Task: estimate the DFT-r2SCAN result for tetragonal AcAu$_3$Ge [I4mm, no. 107].
Answer: E$_f$ -0.65 eV atom⁻¹

Q: What does DFT-r2SCAN give for pyrochlore Nd$_2$Ru$_2$O$_7$ (remark: 4f levels left out)?
A: The calculated energy band gap is 0.13 eV.

Task: estimate the r²SCAN+rVV10 result for interstitial Na in Hg3CdTe4 [P-43m] (remark: sensitive to the k-mesh).
Answer: Na–host binding energy for a single guest atom 0.67 eV and insertion voltage for a single Na atom 0.67 V

Q: What does G₀W₀@r²SCAN give for chalcopyrite BeSnAs$_2$?
A: The calculated QP gap at the G0W0 level is 1.42 eV.

Q: What does DFT-r2SCAN give for cubic Ca$_2$Ir [Fm$\bar{3}$m, no. 225]?
A: The total magnetic moment per atom is 0.00 μB/atom.

Q: What does r²SCAN+rVV10 give for rhombohedral Au$_2$Sb$_3$ [R$\bar{3}$m, no. 166]?
A: The total magnetic moment per atom is 0.00 μB/atom.

Task: estimate the the study of a defect (r²SCAN, against HSE06's band edges) result for Mn$_\text{B}$ in rhombohedral MgB$_9$N [R$\bar{3}$m, no. 166].
Answer: energy of formation of the defect with the Fermi energy at the gap centre, in the growth limit that favours it 4.59 eV and defect formation energy E$_f$ (most stable site, E$_F$ at mid-gap, growth conditions favoring the defect) 4.59 eV

Task: estimate the DFT-r2SCAN result for triclinic CuAl$_{24}$B$_7$N$_{32}$ [P1, no. 1].
Answer: E$_f$ -1.29 eV atom⁻¹

Q: What does a search for surface states (r²SCAN+rVV10) give for monoclinic Sr$_2$P$_2$Se$_6$ [P2$_1$/c, no. 14] (remark: may differ on a face or cut of like energy)?
A: The calculated energy depth to which empty surface states extend into the bandgap is 0.05 eV, the calculated in-gap extent of occupied surface states above the bulk VBM is 0.09 eV and the calculated total in-gap energy width of surface states is 0.14 eV.

Task: estimate the DFT-r2SCAN result for NiAs-type NbS [P63/mmc].
Answer: total magnetic moment per atom 0.00 μB/atom

Task: estimate the DFT-r2SCAN result for orthorhombic Cd$_2$SnGeN$_4$ [Pmn2$_1$, no. 31].
Answer: average volume per atom 14.3 Å^3/atom

Q: What does DFT-r2SCAN give for VNi15Ge4 [P4/mmm]?
A: The shear modulus is 103 GPa and the Young's modulus E is 267 GPa.

Task: estimate the DFT-r2SCAN result for Co$_\text{i}$ in hexagonal V$_3$SiC$_2$ [P6$_3$/mmc, no. 194].
Answer: Co–host binding energy for a single guest atom -0.84 eV, volume change on inserting one Co atom 9.8 Å^3 and change in total magnetic moment of the cell on adding one Co atom 1.4 Bohr magnetons

Task: estimate the band alignment (HSE06, as a correction to r²SCAN+rVV10) result for monoclinic Sr$_2$GaSbO$_6$(11$\bar{1}$) [C2/m, no. 12] (remark: from the mean of two faces 2.1 eV apart; about 1.0 eV less on a face of like energy).
Answer: minimum band offset relative to InP (HSE06) 0.40 eV

Q: What does DFT-r2SCAN give for tetragonal HfNi$_2$Si$_3$ [I4/mmm, no. 139]?
A: The shear modulus is 104 GPa and the Young's modulus E is 261 GPa.

Task: estimate the DFT-r2SCAN result for orthorhombic Sc$_7$As$_2$Te$_2$(011) [Imm2, no. 44].
Answer: γ$_{surf}$ 0.95 J m-2

Task: estimate the DFT-r2SCAN result for monoclinic Cu$_2$In$_2$TeS$_3$(001) [C2, no. 5].
Answer: γ$_{surf}$ 0.43 J m-2

Task: estimate the DFT-r2SCAN result for neutral V$_\text{Pr}$ in orthorhombic Pr$_3$Ir$_4$Si$_4$ [Immm, no. 71] (remark: 4f moments left out).
Answer: change in total cell magnetization due to one vacancy 0.00 Bohr magnetons

Task: estimate the r²SCANh result for monoclinic Sc$_5$TiN$_6$ [C2/m, no. 12].
Answer: E$_f$ -2.17 eV atom⁻¹

Q: What does r²SCAN+rVV10 give for tetragonal Cd$_4$BeSe$_5$ [I$\bar{4}$, no. 82]?
A: The density is 5.54 g/cc, the energy above the lowest-energy combination of other phases is 15 meV per atom and the cohesive energy per atom is 3.03 eV atom⁻¹.

Task: estimate the r²SCAN+rVV10 result for Hf4Zn2N [Fd-3m].
Answer: density 12.46 g/cc, energy above the lowest-energy combination of other phases 36 meV per atom, cohesive energy per atom 5.75 eV atom⁻¹ and D(E$_F$) 0.67 per eV per atom

Task: estimate the DFT-r2SCAN result for the (100) surface of Tb2MgGa2 [P4/mbm].
Answer: WF 3.65 eV

Task: estimate the QSGW with the vertex result for rhombohedral Ta$_2$W$_2$O$_{11}$ [R$\bar{3}$m, no. 166].
Answer: vertex-corrected QSGW band gap 5.51 eV and vertex-corrected QSGW direct band gap 5.53 eV

Task: estimate the DFT-HSE06 result for Ga3AlN4 [Pm].
Answer: calculated minimum vertical gap between the valence and conduction bands 3.73 eV, calculated fundamental gap including spin–orbit effects 3.73 eV, density 5.45 g/cc and energy above the lowest-energy combination of other phases 4 meV per atom
When Al0.25Ga0.75N (alloy, amorphous) is measured, the optical gap is 4.1 eV (film, from transmission cutoff near 300 nm, UV-visible transmission). When Ga3AlN4 (alloy, P63mc) is measured, the band gap is 3.95 eV (film, 106 nm, 300 K, spectroscopic ellipsometry).

Task: estimate the DFT-r2SCAN result for monoclinic YAl$_3$N$_4$ [Cm, no. 8].
Answer: shear modulus 64 GPa and Young's modulus E 171 GPa

Task: estimate the DFT-r2SCAN result for orthorhombic MnAm$_2$N$_3$(103) [Immm, no. 71].
Answer: WF 4.08 eV

Task: estimate the r²SCAN+rVV10 result for CsK2Sc(PO4)2 [P-3m1].
Answer: m$_e$* 1.56 m_e

Q: What does DFT-r2SCAN give for tetragonal MnCuAl$_2$(102) [P4/mmm, no. 123] (remark: on (102), N next to Al and Cu, H to Al and Mn)?
A: The r²SCAN co-adsorption energy of adjacent NH$_3$ fragments is -0.77 eV.

Q: What does DFT-r2SCAN give for the (11-23) surface of Sr3PbNiO6 [R-3c]?
A: The γ$_{surf}$ is 1.09 J m-2.

Q: What does DFT-r2SCAN give for triclinic Zn$_{15}$PdO$_{16}$($\bar{1}$11) [P1, no. 1]?
A: The γ$_{surf}$ is 1.09 J m-2.

Q: What does the study of a defect (r²SCAN, against HSE06's band edges) give for Co$_\text{Si}$ in moissanite-6H (SiC)?
A: The energy of formation of the defect with the Fermi energy at the gap centre, in the growth limit that favours it is 3.81 eV.

Task: estimate the DFT-r2SCAN result for Ni2In-type MnNiGa.
Answer: K$_0$ 139 GPa
As measured, MnNiGa (P63/mmc) has a bulk modulus of 93.7 GPa (hexagonal, low-pressure, 300 K, synchrotron powder XRD in diamond anvil cell).